Simulation summary

crystal & symmetry & case & method & remark & result & lab value \\
\hline
orthorhombic MgSnN$_2$ & - & - & HISS & - & calculated energy band gap 3.07 eV & MgSnN2 (alloy, Fm-3m): band gap = 2.3 eV \\
Ta2Mn3Si & P63/mmc & (10-10) surface, 12.5 Å film & HISS & doubtful: the cells may be in different spin or electronic states, so their differences needn't come from the stated change & total magnetic moment per atom 1.22 μB/atom & - \\
NbWS$_3$Se & P3m1 & - & r2SCAN & - & N(E) within ~0.4 eV of E$_F$ 0.370 states/eV per atom & - \\
VS$_2$H & R3m & - & HSE06+D3(BJ) & - & strong-absorption onset (α = 10 μm⁻¹) 2.792 eV; optical reflectance for 589 nm light 35.61 %; n at 589 nm 3.959; imaginary refractive index (589 nm) 0.000; n at 193 nm 1.779; imaginary refractive index (193 nm) 2.498 & - \\